formula  symmetry  system  expt.  method  remark  result
Ni3Sn2(10-11) slab  R-3m  8.8 Å thick film  -  r2SCAN meta-GGA  -  density of states within about 0.2 eV of the Fermi level 0.700 states/eV per atom
YCo2Si2  I4/mmm  Ge at the Si position (Ge_{Si}), Ge doping level: 25%  -  r2SCAN meta-GGA  -  lattice constant a 3.872 Å; lattice constant c 9.801 Å; mean distance from the doped site to its 5 nearest neighbours 2.367 Å; change in volume per atom 1.802 %
Hf3TaSe8  P2/m  -  -  HSE06+D3(BJ)  -  computed band gap 0.00 eV
Sr3Ga4(100) slab  Immm  4.3 Å thick film  -  MACE-MPA-0 (machine-learned potential)  -  surface energy 0.62 J/m2
Pb5SnSSe5  P1  Bi at the Pb position (Bi_{Pb}) (site 4 of 5), 1/15 substitution  -  r2SCAN meta-GGA  -  lattice constant a 4.322 Å; lattice constant b 8.677 Å; lattice constant c 9.675 Å; mean distance from the doped site to its 6 nearest neighbours 3.008 Å; change in volume per atom -0.755 %
K2LiScCl6  I4/m  Tl substituting for K, 1 in 10  -  SCAN+rVV10  doubtful: it includes the strain energy of another functional's geometry  substitution energy 2.29 eV
Ta2RuPt  I4/mmm  neutral Ta-site vacancy (V_{Ta}), 32-site supercell, all Δμ = 0 relative to the elemental phases  -  r2SCAN+SOC  doubtful: it includes the strain energy of another functional's geometry  defect formation energy 2.39 eV
Ga2SbS4  I4/m  -  -  r2SCAN meta-GGA  -  volume 23.8 Å³/atom
Sn2CdTeS2  Cmcm  -  -  PET-OMat-S (machine-learned potential)  doubtful: the cell and its end members may not have kept one structure  energy of mixing from Sn2CdS3 and Sn2CdTe3 in the I4/mmm structure 55.61 meV/atom
YScTi2O7  C2  -  -  HSE06 hybrid DFT  -  computed widest gap near the Fermi level 5.485 eV; computed gap between filled and empty levels 5.485 eV
Pd6InSb  P4/mmm  -  -  HSE06 hybrid DFT  -  density of states within about 0.4 eV of the Fermi level 0.234 states/eV per atom
manganese monoselenide (MnSe)  P63/mmc  -  MnSe (P63mc): volume 24.70 Å³/atom (diffraction)  DFT (PBEsol)  not the ground state  volume 17.3 Å³/atom
NaCl-type thorium(IV) carbide(001) slab  -  10.6 Å thick film  -  rMS-RPBEl  -  work function 2.67 eV
MgZrPd2  -  (110)-oriented film, roughly 9 Å in thickness, outermost Mg sites occupied by Ga  -  r2SCAN meta-GGA  -  work function 3.95 eV
nickel monogermanide (NiGe)  P4/nmm  (001)-oriented surface, 14.4 Å thick film  -  r2SCAN meta-GGA  doubtful  density of states within about 0.2 eV of the Fermi level 0.482 states/eV per atom
cubic perovskite BaNbO3  -  Y at the Ba position (Y_{Ba}), 1/8 substitution  -  r2SCAN meta-GGA  -  lattice constant a 4.097 Å; change in volume per atom -0.245 %
Ir2Pt(100) slab  I4/mmm  9.6 Å thick film  -  optB88-vdW  -  computed band gap 0.00 eV
Rh3BSn  I4/mcm  -  -  r2SCAN meta-GGA  -  density of states within about 0.2 eV of the Fermi level 0.364 states/eV per atom
BaSr2Cu  -  (11-20)-oriented film, about 9 Å thick, orientation given in the ordered crystal's axes, with calcium in place of the outermost barium  -  HSE06 hybrid DFT  -  computed band gap 0.00 eV
Co2CuAl4(110) slab  I4/mmm  9.8 Å thick film  -  r2SCAN meta-GGA  -  mean distance to the nearest neighbour 2.542 Å; distance between the film's outermost nuclei 8.055 Å; shortest distance between two atoms 2.406 Å
ZrCu3  C2/m  neutral B interstitial, 36-atom cell  -  r2SCAN meta-GGA  -  density of states within about 0.4 eV of the Fermi level 0.754 states/eV per atom
HfZrSe2Te2  Pm  two-dimensional crystal, 2 layers thick  -  HSE06+D3(BJ)  -  computed band gap 0.25 eV
Mg5Au4Ge  P4/mmm  -  -  MACE-MPA-0 (machine-learned potential)  -  bulk modulus 66 GPa
In4S3Se3  Cm  -  -  HSE06 hybrid DFT  -  computed widest gap near the Fermi level 1.790 eV; computed gap between filled and empty levels 1.790 eV